Within mTASK, A15 V3Sn is found to have an average DOS within approximately ±0.2 eV of the Fermi level of 1.266 states/eV per atom.
Within MS-PBEl, tetragonal RaMn2Bi2 [I4/mmm] (remark: not the ground state) is found to have an average DOS within approximately ±0.2 eV of the Fermi level of 0.739 states/eV per atom, a spin polarization around the Fermi energy of -49.82 % and a largest single-site spin moment (m_max) of 4.059 μ_B.
rhombohedral CaMnCl6 [R-3] was studied in HSE06, where its bulk elastic modulus equals 21 GPa.
Within BLYP, tetragonal CuAlTe2 [I-42d] ((001)-plane biaxial strain: -1.5%) is found to have a theoretical minimum direct energy gap of 1.416 eV. In experiments on unstrained CuAlTe2 (I-42d), the band gap is 2.06 eV (approximate).
Within PBEsol, trigonal InAl2 [P-3m1] ((0001)-plane biaxial strain: -1%) is found to have a lowest zone-center optical phonon frequency (negative if imaginary) of 41.23 cm⁻¹.
Within r2SCAN+rVV10, monoclinic C2H12F6N6Ti [C2/m] ((001)-plane biaxial strain: -1.2%) is found to have an atomic volume of 9.3 Å³ per atom.
Within vdW-DF3-opt1, orthorhombic Au4Ag3 [Immm] (remark: doubtful: it includes the strain energy of another functional's geometry) is found to have a formation enthalpy of -0.06 eV per atom.
Within optB88-vdW, SnTe2 [P63mc] (remark: doubtful: it relaxed to a cell whose proportions differ from the given one's by over 8%) is found to have a theoretical Eg of 0.00 eV.
rhombohedral Cd5Zn3Se6Te2 [R3m] was studied in Stillinger-Weber (force field) (remark: without LO-TO splitting), where its maximum zone-center phonon frequency (no LO-TO splitting) equals 312 cm⁻¹.
Within PBEsol, tetragonal In3AlSb4 [P4/mmm] is found to have an atomic volume of 26.5 Å³ per atom.
tetragonal Ta2Mn4GeSi [P4/mmm] was studied in HSE06 (remark: doubtful: it relaxed to a cell whose proportions differ from the given one's by over 8%), where its average DOS within approximately ±0.2 eV of the Fermi level equals 0.301 states/eV per atom, its spin polarization around the Fermi energy equals 12.93 %, its GH equals 58.06 GPa, its Hill Young's modulus EH equals 148.1 GPa, its C11 equals 181.9 GPa and its C12 equals 62.71 GPa.
Within rVV10, triclinic C3H3N3S3 [P-1] is found to have an atomic volume of 13.4 Å³ per atom. When it is measured, the volume is 13.54 Å³/atom (173 K, diffraction).